- Ba2BiTaO6 in C2/m: mBJ computed minimum direct band gap 3.414 eV [measured: Ba2BiTaO6 (R-3): band gap = 3.2 eV (film, 40 nm, optical absorption)]
- ZnGaAlSeS₂Te in No. 1: PET-OMat-S+D3(BJ) (machine-learned potential) bulk modulus K 44 GPa
- beryllium cadmium mercury telluride Be₂Cd₂HgTe₅ in No. 160: r²SCAN heat of formation -0.36 eV atom⁻¹
- Pt5Au in P4/mmm, +2.4% biaxial strain in the (001) plane: HSE mean atomic volume 15.5 Å3/atom
- ruthenium nickel rhodium phosphide Ru₄NiRh₃P₄ in No. 215: BEEF-vdW (remark: doubtful) electronic density of states near the Fermi level (within about 0.4 eV) 0.769 states/eV per atom
- Hf₃NbCN₃ in No. 25: GGA-PBEsol computed band gap Eg 0.00 eV
- intermetallic Co₂Sn₃Pb in No. 42, at 6 GPa: GGA-PBEsol minimum optical phonon frequency ω_min at the Γ point (imaginary modes negative) 103.1 1/cm
- CaFeBiHfO₆ in No. 146: WC (remark: not the ground state) largest local magnetic moment (spin contribution) 3.956 Bohr magnetons
- Hg2STe in P3m1: PBEsol+D3(BJ) mean atomic volume 28.9 Å3/atom
- silver gallium sulfide (AgGaS₂) in No. 166: r²SCAN heat of formation -0.50 eV atom⁻¹ [measured: AgGaS2 (I-42d): formation enthalpy = -302.8 kJ/mol (298 K, EMF)]
- gold tin antimonide AuSn₂Sb in No. 166, +1% biaxial strain in the (0001) plane: r²SCAN (remark: without LO-TO splitting) highest-frequency Γ mode without LO–TO splitting 123 1/cm
- In₂PAs in No. 166: PET-OMat-S (machine-learned potential) minimum optical phonon frequency ω_min at the Γ point (imaginary modes negative) 34.59 1/cm, isotropic average of the lattice thermal conductivity tensor at 300 K 13.48 W m⁻¹ K⁻¹, in-plane (⊥ c) lattice thermal conductivity at 300 K 13.93 W m⁻¹ K⁻¹, lattice thermal conductivity parallel to c (300 K) 12.60 W m⁻¹ K⁻¹, average lattice thermal conductivity of the isotopically pure crystal at 300 K 13.51 W m⁻¹ K⁻¹
- In₃NPSb in No. 156: GGA-PBEsol intrinsic resistivity at 300 K 98.3 uOhm cm
- trigonal selenium in No. 152, -0.8% biaxial strain in the (11-20) plane: r2SCAN+D3(BJ) E_strain 0.649 meV atom⁻¹, average in-plane stress (tensile positive) -0.466 GPa
- Ag₂Ga₂S₃Te in No. 5, +0.75% biaxial strain in the (010) plane: HSE maximum first-shell Ag–neighbour separation r_max 2.782 Å, εzz (z normal to the (010) plane) -0.897 %
- Pb2HfZrO6 in P1: GGA-PBEsol (remark: doubtful: the cells may differ in a second way, such as a distortion that only some of them made, so their differences needn't come from the stated change) energy of mixing ΔE_mix (reference states: PbZrO₃ and PbHfO₃, both in space group Cm) -1.051 meV atom⁻¹